| crystal | space group | system | measured | method | remark | result |
|---|---|---|---|---|---|---|
| PdCoO<sub>2</sub> delafossite | - | (10-10)-plane biaxial strain: +1.6%, cell clamped out of plane | - | HSEsol+SOC | - | electronic density of states near the Fermi level (within about 0.2 eV) 0.078 states/eV per atom; energy relative to the unstrained structure 10.54 meV per atom; half-trace of the in-plane stress tensor (compression negative) 10.27 GPa |
| Cd3STeSe | Cm | - | - | HISS | - | V/N 29.2 Å^3/atom |
| Re<sub>2</sub>S<sub>2</sub>SeTe | P3m1 | - | - | r2SCAN+rVV10 | - | V/N 19.5 Å^3/atom |
| hexagonal Pd<sub>2</sub>Ge | P-62m | - | - | rev-vdW-DF2 | - | electronic density of states near the Fermi level (within about 0.2 eV) 0.226 states/eV per atom |
| Cs<sub>6</sub>Au<sub>2</sub>I<sub>3</sub>Br | C2 | - | - | PET-OMat-S (machine-learned potential) | - | ΔE<sub>f</sub> -1.26 eV/atom |
| Hf3ZrCN3 | Pm-3m | - | - | HSE12s | - | theoretical VBM–CBM gap 0.00 eV |
| Au2PdZn | P4/mmm | - | - | HSE06 hybrid DFT | - | V/N 15.9 Å^3/atom |
| Sr2HfO4 | Pbam | +1.5% biaxial strain in the (001) plane | - | r2SCAN meta-GGA | without LO-TO splitting | highest Γ-point phonon frequency 628 cm-1 |
| 4H-ZnS | - | under uniaxial strain of +1% in the [11-20] direction | unstrained ZnS (4H, P63mc): band gap 3.85 eV | r2SCAN+rVV10 | - | theoretical VBM–CBM gap 2.66 eV |
| LaScGa<sub>2</sub> | Fm-3m | - | - | HISS | - | electronic density of states near the Fermi level (within about 0.2 eV) 0.349 states/eV per atom; average v<sub>F</sub> 7.194 10⁵ m/s |
| ordered Mg<sub>0.5</sub>Hg<sub>0.5</sub>S | R-3m | - | - | r2SCAN meta-GGA | - | V/N 24.1 Å^3/atom |
| Ba<sub>2</sub>FeAuN | P4/mmm | - | - | SevenNet-0 (machine-learned potential) | - | ΔE<sub>f</sub> -0.46 eV/atom |
| Mo<sub>2</sub>CoB<sub>2</sub> | Immm | (001)-plane biaxial strain: +1%, cell clamped out of plane | - | HISS | - | electronic density of states near the Fermi level (within about 0.2 eV) 0.385 states/eV per atom; energy relative to the unstrained structure 5.238 meV per atom; half-trace of the in-plane stress tensor (compression negative) 8.368 GPa |
| KO<sub>3</sub>At | R3c | - | - | PET-MAD-S 1.6 (machine-learned potential) | - | VRH shear modulus G 16.06 GPa; Hill-averaged Young's modulus 42.50 GPa; C11 67.67 GPa; C12 33.31 GPa; C13 26.94 GPa; C33 54.07 GPa |
| CdHgSe2 | P4/mmm | - | - | PET-OMat-S (machine-learned potential) | - | ΔE<sub>f</sub> -0.26 eV/atom |
| MgTe | F-43m | - | MgTe (P63mc): volume 33.00 Å³/atom (diffraction) | PBEsol+D3(BJ) | - | V/N 32.8 Å^3/atom |
| Pb<sub>2</sub>ScNbO<sub>6</sub> | P4/mmm | - | - | r2SCAN meta-GGA | doubtful | hole effective mass m<sub>h</sub>* harmonically averaged over directions 0.497 m0 |
| Mg2Ga2S3Te2 | P-3m1 | - | - | HSE06+D3 | - | V/N 23.9 Å^3/atom |
| Zn<sub>3</sub>In<sub>2</sub>O<sub>6</sub> | R3m | - | - | BEEF-vdW | - | ΔE<sub>f</sub> -1.48 eV/atom |
| Mn<sub>2</sub>Ni<sub>3</sub>Cu | P4/mmm | - | - | DFT (PBEsol) | - | density 8.885 g cm⁻³; mean NN distance 2.472 Å; a-axis lattice constant 2.498 Å; unit cell dimension c 10.46 Å; mean Ni-site bond distance (CN = 12) 2.488 Å |
| Cs2Sn2O3 | R-3m | - | - | GAM | - | electron band mass 0.36 m0 |
| La<sub>2</sub>CoSn | R3m | - | - | r2SCAN meta-GGA | - | ΔE<sub>f</sub> -0.26 eV/atom |
| Cu<sub>2</sub>ZnBr<sub>4</sub> | P-42m | - | - | PBEsol+D3(BJ)-ATM | - | hole effective mass m<sub>h</sub>* harmonically averaged over directions 0.842 m0; VRH shear modulus G 12.60 GPa; Hill-averaged Young's modulus 33.68 GPa; C11 44.09 GPa; C12 27.72 GPa |
| Cd5HgSSe5 | R3 | - | - | r2SCAN meta-GGA | - | electron band mass 0.08 m0 |